First-principles data

ditantalum pentoxide (Ta<sub>2</sub>O<sub>5</sub>) in Pmmn | SevenNet-0 (machine-learned potential) | volume: 14.2 A^3/atom; vs measured: Ta2O5 (Pmmm): volume 12.73 Å³/atom (diffraction)
FeBi<sub>2</sub>ScO<sub>6</sub> in R3, +3% isotropic strain within the (0001) plane | DFT-PBE | volume: 14.2 A^3/atom